Within PBE0, perovskite gadolinium scandium oxide (remark: of the electrons alone, at long wavelengths) is found to have an optical refractive index of 2.05 and an optical birefringence of 0.0499. As measured, GdScO3 (Pnma) has a refractive index of 2.17 (film, ellipsometry at 400 nm). Within r2SCAN+D3, NaCl-type rubidium bromide (remark: of the electrons alone, at long wavelengths) is found to have an optical refractive index of 1.56 and an optical birefringence of 0.000. In experiments on RbBr (Fm-3m), the refractive index is 1.553 (single crystal, at 589 nm, 298 K).